{"compound": "GaS", "space_group": "No. 166", "method": "rev-vdW-DF2", "volume [A^3/atom]": 21.9, "expt.": "GaS (P63/mmc): volume 21.57 Å³/atom (diffraction)"}
{"compound": "CdCu₂SiSTe₂Se", "space_group": "No. 8", "method": "DFT (r2SCAN)", "volume [A^3/atom]": 24.2}
{"compound": "Ca2InSn", "space_group": "P4/mmm", "method": "DFT-PBEsol", "volume [A^3/atom]": 26.9}
{"compound": "ZnSe", "space_group": "No. 87", "method": "DFT (r2SCAN)", "volume [A^3/atom]": 27.0, "expt.": "ZnSe (F-43m): volume 22.76 Å³/atom (diffraction)"}
{"compound": "La₂SbO₂", "space_group": "No. 139", "method": "DFT (LDA)", "volume [A^3/atom]": 21.7}
{"compound": "LaMgNO", "space_group": "No. 123", "method": "DFT (LDA)", "volume [A^3/atom]": 14.8}
{"compound": "Pt₃KCsSe₄", "space_group": "No. 42", "method": "revTPSS", "volume [A^3/atom]": 29.2}
{"compound": "AgBaSi", "space_group": "No. 194", "method": "hybrid DFT (HSE06)", "volume [A^3/atom]": 28.3}
{"compound": "SnMgNa₂Se₄", "space_group": "No. 82", "system": "under an applied pressure of 1 GPa", "method": "MACE-MPA-0 (machine-learned potential)", "volume [A^3/atom]": 28.6}
{"compound": "GaCu₂Pt₃", "space_group": "No. 10", "method": "MACE-MPA-0 (machine-learned potential)", "volume [A^3/atom]": 14.1}
{"compound": "MoMgBr₆", "space_group": "No. 148", "method": "DFT-PBEsol", "volume [A^3/atom]": 26.2}
{"compound": "Mo₅Sc", "space_group": "No. 12", "system": "(001)-plane biaxial strain: -0.75%", "method": "hybrid DFT (HSE06)", "volume [A^3/atom]": 15.9}